{"formula": "cesium hexachloroplumbate(IV)", "sg": "P-3, no. 147", "case": "neutral interstitial O (O_i), 27-atom cell, chemical potentials of the pure elements", "xc": "MACE-MPA-0 (machine-learned potential)", "formation energy [eV]": 0.42}
{"formula": "Ga4CuPt3Ca2", "sg": "P-4m2, no. 115", "case": "Au atom occupying a Cu lattice site (AuCu), 1 out of 4", "xc": "DFT-r2SCAN", "density of states within about 0.4 eV of the Fermi level [states/eV per atom]": 0.445}
{"formula": "Nb2TaGe2(100) surface", "sg": "P4/mbm, no. 127", "case": "6.8 Å thin film", "xc": "DFT-PBEsol", "work function [eV]": 4.37}
{"formula": "Ti2Hf3S10", "sg": "C2/m, no. 12", "case": "nanosheet, 1L", "xc": "DFT (LDA)", "ionization potential [eV]": 6.31}
{"formula": "AlFeMn7Ta3", "sg": "P3m1, no. 156", "case": "neutral Ta vacancy (VTa) (next to 3 Al, 3 Fe, 9 Mn and 1 Ta), 36-atom cell, chemical potentials of the pure elements", "xc": "DFT-r2SCAN", "formation energy [eV]": 4.45}
{"formula": "CsNiI3", "sg": "P63/mmc", "case": "(10-10) surface, 20.5 Å film", "xc": "r2SCAN+rVV10", "remark": "not the ground state", "net magnetic moment [μB per atom]": 0.40}
{"formula": "Au2Ca2PSb", "sg": "P3m1, no. 156", "case": "neutral Ca vacancy (VCa) (site 1 of 2), 24-atom cell, chemical potentials of the pure elements", "xc": "DFT-PBEsol", "remark": "doubtful", "formation energy [eV]": 2.76}
{"formula": "BiSn5Cu5Au", "sg": "P1, no. 1", "case": "neutral Cu vacancy (VCu) (site 3 of 5), 24-atom supercell", "xc": "DFT-r2SCAN", "mean outward shift of the defect site's first shell of neighbours [Å]": -0.043, "largest shift of a host atom [Å]": 0.093}
{"formula": "BiV2", "sg": "I4/mmm, no. 139", "xc": "DFT-r2SCAN", "density of states within about 0.4 eV of the Fermi level [states/eV per atom]": 0.692}
{"formula": "Ni3Sn", "sg": "I4/mmm", "xc": "DFT-PBEsol", "volume [Å³ per atom]": 12.4, "measured": "Ni3Sn (Fm-3m): volume 13.37 Å³/atom (diffraction)"}
{"formula": "ZrScTi2Ni8Al4", "sg": "I4/mmm", "xc": "v2-sregTM", "density of states within about 0.4 eV of the Fermi level [states/eV per atom]": 0.706}
{"formula": "silicon disulfide(110) surface", "sg": "Pna21, no. 33", "case": "13.9 Å thin film", "xc": "DFT-HSE06", "ionization potential [eV]": 6.94}
{"formula": "Si4Ge3Sn", "sg": "Cmm2, no. 35", "case": "Co atom occupying a Si lattice site (CoSi) (next to 1 Ge, 2 Si and 1 Sn), 1 out of 16", "xc": "DFT (LDA)", "calculated gap between filled and empty levels [eV]": 0.000}
{"formula": "Ga3TeSeS", "case": "Al atom occupying a Ga lattice site (AlGa) (next to 1 Ga, 1 S and 2 Te) in a sheet, 5.56% Al doping", "xc": "HISS", "remark": "doubtful: the k-mesh, or the interpolation on it, may be too coarse", "calculated widest gap near the Fermi level [eV]": 2.685, "calculated gap between filled and empty levels [eV]": 2.685}
{"formula": "Sr5N2SeS", "sg": "Cm, no. 8", "xc": "GLLB-SC", "hole mass (harmonic mean over directions) [m_e]": 2.457}
{"formula": "AlWO4", "sg": "Cmmm, no. 65", "xc": "DFT-PBEsol", "volume [Å³ per atom]": 9.9, "measured": "AlWO4 (C2/m): volume 9.78 Å³/atom (diffraction)"}
{"formula": "La6Pd12PtZn4", "sg": "Amm2", "case": "close pair", "xc": "DFT-r2SCAN", "shortest distance between the two Pt atoms [Å]": 4.492}
{"formula": "macedonite (PTO)", "case": "vanadium atom occupying a Ti lattice site, 12.5% V doping", "xc": "DFT-PBEsol", "remark": "doubtful: it relaxed to a cell whose proportions differ from the given one's by over 8%", "net spin moment of the cell [μB]": 1, "largest spin moment on one atom [μB]": 0.630}
{"formula": "TlBaSb", "sg": "P63mc, no. 186", "xc": "DFT-r2SCAN", "volume [Å³ per atom]": 39.1}
{"formula": "Pa3As4", "sg": "I-43d", "case": "Sb substituting for As, 1 in 16", "xc": "mBEEF", "remark": "doubtful: it includes the strain energy of another functional's geometry", "substitution energy [eV]": 1.14}
{"formula": "AlSi2O6", "sg": "C222, no. 21", "case": "neutral Al vacancy (VAl), 36-atom supercell", "xc": "DFT-r2SCAN", "density of states within about 0.4 eV of the Fermi level [states/eV per atom]": 0.702}
{"formula": "Pt2Ta2ZrSe10", "sg": "P-3m1, no. 164", "case": "neutral Se vacancy (VSe) (site 5 of 5), 45-atom cell, chemical potentials of the pure elements", "xc": "PET-OMAD-S (machine-learned potential)", "remark": "doubtful: it includes the strain energy of another functional's geometry", "formation energy [eV]": 1.82}
{"formula": "Ga5In3Sb8", "sg": "P-4m2, no. 115", "xc": "DFT-r2SCAN", "lattice constant a [Å]": 8.884, "lattice constant c [Å]": 6.303}
{"formula": "CaIrGaAl", "sg": "C2/m", "xc": "DFT-PBEsol", "remark": "without LO-TO splitting", "highest zone-center phonon frequency [cm⁻¹]": 325}
{"formula": "SnWO4", "sg": "P213, no. 198", "case": "Ga atom occupying a Sn lattice site (GaSn), 1 out of 4", "xc": "rSCAN", "net spin moment of the cell [μB]": 1, "largest spin moment on one atom [μB]": 0.445}
{"formula": "Zn5Pd6Fe(100) surface", "sg": "C2/m, no. 12", "case": "6.5 Å thin film", "xc": "BEEF-vdW", "density of states within about 0.2 eV of the Fermi level [states/eV per atom]": 0.462, "spin polarisation near the Fermi level [%]": -32.19, "largest spin moment on one atom [μB]": 3.085}
{"formula": "SnTiS4", "sg": "P3m1, no. 156", "case": "neutral interstitial S (S_i), 36-atom supercell", "xc": "TASK", "calculated widest gap near the Fermi level [eV]": 0.449, "calculated gap between filled and empty levels [eV]": 0.449}
{"formula": "Au8Al", "sg": "C2/m", "case": "(100) surface, 4.4 Å film", "xc": "DFT-r2SCAN", "surface energy [J/m²]": 1.08}
{"formula": "VCaF4", "sg": "I41md, no. 109", "case": "Br atom occupying a F lattice site (Br_F) (next to 1 Ca and 2 V), 1 out of 16", "xc": "PBEsol+DMFT", "largest lasting moment of a d shell in the paramagnet [μB]": 2.976, "largest instantaneous moment of a d shell [μB]": 3.011}
{"formula": "Co3Fe4", "sg": "I4/mmm, no. 139", "xc": "PET-OMat-S (machine-learned potential)", "bulk modulus [GPa]": 177}
{"formula": "LaAu2ZnGa2", "sg": "P-3m1", "case": "(11-20) surface, 8.8 Å film", "xc": "BLYP", "remark": "doubtful: it includes the strain energy of another functional's geometry", "surface energy [J/m²]": 0.59}
{"formula": "Al2Te5", "sg": "Cmc21, no. 36", "xc": "r2SCAN+rVV10", "volume [Å³ per atom]": 33.0}